Calculated properties

Calculations on perovskite KVF3 (Pm-3m) (transition: Néel) with r2SCAN+U fit to orders, Monte Carlo yield a T_N from exchange constants fitted to spin-configuration energies of 101 K. Experiment gives it a Néel temperature of 120 K (perovskite).
Calculations on WTiCs₂N₄ (I4̄) with PBE yield a magnetization M of 0.0 Bohr magnetons per atom.
With PBEsol, we obtain for Ta₄FeS₈ (P6₃/mmc) a crystal density of 8.10 g/cc and a density of states at the Fermi level of 0.22 per eV per atom.
Calculations on Cu₂Sr (I4₁/amd) with r²SCAN yield a crystal density of 5.42 g/cc, a decomposition energy (negative if stable) of 31 meV atom⁻¹, a cohesive energy of 3.22 eV/atom and a density of states at the Fermi level of 0.41 per eV per atom.
Calculations on SnSi2O5 (C2/c) with HSE06 yield a computed Eg of 4.6 eV.
With r²SCAN, we obtain for CaSiN₂ (Pna2₁) a computed Eg of 3.9 eV. In the lab, CaSiN2 (Pbca) shows an optical gap of 4.5 eV (at an unstated temperature, by diffuse reflectance).
Calculations on Ni₃Mg₂P (R3̄m) with r²SCAN yield an elastic shear modulus of 79 GPa and a modulus of elasticity in tension of 201 GPa.
With r2SCAN+rVV10, we obtain for Mg₈O₉H₂ (P1̄) a crystal density of 3.35 g/cc, a decomposition energy (negative if stable) of 61 meV atom⁻¹ and a cohesive energy of 5.03 eV/atom.
With r2SCAN+rVV10, we obtain for V₄LiO₄F (P2₁/m) a maximum local magnetic moment of 2.06 μ_B, a spontaneous magnetization of 0.00 T and a ferromagnetic stabilization energy relative to the lowest competing magnetic order of -439 meV per magnetic atom.
Calculations on iota-phase Ce₇O₁₂ with r²SCAN yield a cell volume per atom of 16 Å^3/atom. When it is measured, the volume is 15.64 Å³/atom (diffraction).
With r2SCAN+rVV10, we obtain for Bi₂Ca₂Ba₂O (I4/mmm) an E_f of -1.8 eV/atom.
With r2SCAN+U, we obtain for W₂Cr₂Sr₃O₁₂ (Pn3̄m) a crystal density of 6.56 g/cc and a decomposition energy (negative if stable) of 42 meV atom⁻¹.
Calculations on delta-AlO₂H (Pmn2₁) with PBE yield a crystal density of 3.42 g/cc, a decomposition energy (negative if stable) of 35 meV atom⁻¹ and a cohesive energy of 5.23 eV/atom. Experimentally, it has a density of 3.533 g/cm³ (δ).
Calculations on Cs2Co2O5 (Cmc21) with r2SCAN+U yield a cell volume per atom of 21 Å^3/atom.
With r2SCAN+U, we obtain for Cr2VO5 (P-1) a crystal density of 4.87 g/cc and a decomposition energy (negative if stable) of 9 meV atom⁻¹.
Calculations on Ni₃BaAs₃ (Pm3̄) with r²SCAN yield a magnetization M of 0.0 Bohr magnetons per atom.
With r2SCAN+U, at 300 K with vibrations, we obtain for MnB₂O₄ (I4̄) a r2SCAN+U volume at 300 K including vibrational effects of 8.85 Å^3/atom.
With HSEsol, we obtain for Hg2MoSe2 (P63/mmc) a magnetization M of 0.0 Bohr magnetons per atom.
Calculations on RbCdCl3 (Pnma) with r2SCAN+rVV10 yield a crystal density of 3.80 g/cc, a decomposition energy (negative if stable) of -26 meV atom⁻¹ and a cohesive energy of 3.05 eV/atom.
With HSE06, we obtain for InBiTl₂S₄ (C2/c) a computed direct band gap of 1.83 eV.
With r²SCAN, we obtain for GaPtMn₂ (I4/mmm) an E_f of -0.5 eV/atom.
Calculations on ordered KW₁.₅Mo₁.₅Se₃ (P31m) with r2SCAN+rVV10 yield a magnetization M of 0.0 Bohr magnetons per atom.
Calculations on Tl3HgBr5 (I4/mcm) with r2SCAN+rVV10 yield a crystal density of 7.08 g/cc, a decomposition energy (negative if stable) of 26 meV atom⁻¹ and a cohesive energy of 2.50 eV/atom.
Calculations on MoVNaCl₆ (P312) with PBE yield a cell volume per atom of 27 Å^3/atom.
With r2SCAN+U+rVV10, we obtain for CrMnBr₄ (Fdd2) a crystal density of 4.46 g/cc.
Calculations on Mn2TiVO6 (Pc) with r²SCAN (remark: the magnetic order is undecided) yield a maximum local magnetic moment of 4.06 μ_B, a spontaneous magnetization of 0.12 T and a ferromagnetic stabilization energy relative to the lowest competing magnetic order of -14.2 meV per magnetic atom.
With HSEsol, we obtain for BeMg₃Po₄ (P4̄3m) a cell volume per atom of 33 Å^3/atom.
With r2SCAN+rVV10, we obtain for Ba2MnSb2 (Ibam) a magnetization M of 0.0 Bohr magnetons per atom.
With PBE, we obtain for Zn₃AuTi₄ (Im3̄m) an E_f of -0.2 eV/atom.
With r2SCAN+rVV10, we obtain for Y2MgSe4 (Fd-3m) a crystal density of 4.42 g/cc, a decomposition energy (negative if stable) of 7 meV atom⁻¹ and a cohesive energy of 5.02 eV/atom.
Calculations on CuFeF6 (R-3) (start: HSE06) with DFT (HSE06) yield a HSE06 starting-point band gap for G0W0 of 3.06 eV.
With HSE06, we obtain for KAuCl2 (I4/mcm) a computed direct band gap of 4.32 eV.